First-principles data

monoclinic Ti3Pb2O8 [C2/m, no. 12], +0.5% biaxial strain in the (010) plane / SCAN0 / computed direct gap Eg,dir: 4.138 eV
MgZnO2 [Pmmn], +1.5% biaxial strain in the (100) plane / PBEsol / computed direct gap Eg,dir: 2.663 eV [lab value: MgZnO2 (alloy, P63mc): band gap = 4.5 eV (film)]
rhombohedral GaSeF [R3m, no. 160], at 6 GPa / HSE12+SOC / computed direct gap Eg,dir: 4.044 eV
rhombohedral K2FBr [R-3m, no. 166] / evGW@r²SCAN / computed direct gap Eg,dir: 7.854 eV